CsOH [Cmc21] by r2SCAN+D4 -> mean atomic volume 18.3 Å3/atom
CuAl2O4 [Fd-3m] by MS2 (remark: in its own antiferromagnetic order) -> net magnetization 0.00 μB/atom
InTlP2Se6 [P-1] by DFT (LDA) -> heat of formation -0.24 eV per atom
bütschliite K2CaC2O6 by DFT-PBEsol -> G (polycrystalline average) 23.1 GPa, isotropic Young's modulus 59.7 GPa, isotropic Poisson's ratio 0.295, C11 120 GPa, C12 38.2 GPa, C13 28.3 GPa
rutile magnesium fluoride [P42/mnm] by DFT-PBE -> optical permittivity ε_opt 2.01; vs observed: electronic permittivity 1.9 (rutile)
A15 trichromium silicide by DFT (r2SCAN) -> a 4.509 Å; vs observed: a = 4.555 Å (A15)
γ-copper(I) chloride by r2SCAN-L -> heat of formation -0.50 eV per atom; vs observed: formation enthalpy -134.7 kJ/mol (zincblende, 298 K)
Mn2Ta [P63/mmc] by PET-OMat (a learned potential that was trained on PBE), at its own relaxed structure and not DFT's -> heat of formation -0.23 eV per atom; vs observed: formation enthalpy -43 kJ/mol (give or take 0.026, by direct synthesis calorimetry)
wurtzite cadmium sulfide by DFT-PBE -> heat of formation -0.66 eV per atom; vs observed: formation enthalpy -161.9 kJ/mol (greenockite, 298.15 K)
YbKSiS4 [P21] by DFT (LDA) -> a 6.325 Å, length of lattice vector b 6.122 Å, c 8.436 Å, unit-cell angle β 107.92 degrees; vs observed: a = 6.316, b = 6.557, c = 8.571 Å (single crystal, 298 K, single-crystal X-ray diffraction, on the paper's own axes)
AgInTe2 (silver indium telluride) [I-42d] by r2SCAN0 -> calculated smallest direct band-gap energy Eg,dir 1.89 eV; vs observed: smallest direct gap 1.12 eV (300 K, absorption)
W5B21 [P63/m] by vdW-DF3-opt2 -> mean atomic volume 8.5 Å3/atom
ReCl3 [R-3m] by rVV10 -> heat of formation -0.85 eV per atom; vs observed: formation enthalpy -264 kJ/mol, or -0.684 eV/atom (298 K)
spinel ZnCr2S4 [Fd-3m] by HSEsol -> C33 153 GPa, C44 57.3 GPa, C66 57.3 GPa
zinc-blende GaAs [F-43m] by DFT-PBE -> zone-center TO phonon frequency 252 cm⁻¹; vs observed: zone-centre TO phonon 273 cm⁻¹ (zinc blende, infrared lattice spectra)
CsSbS2 [P21/c] by DFT (r2SCAN) -> cohesive energy per atom 3.15 eV per atom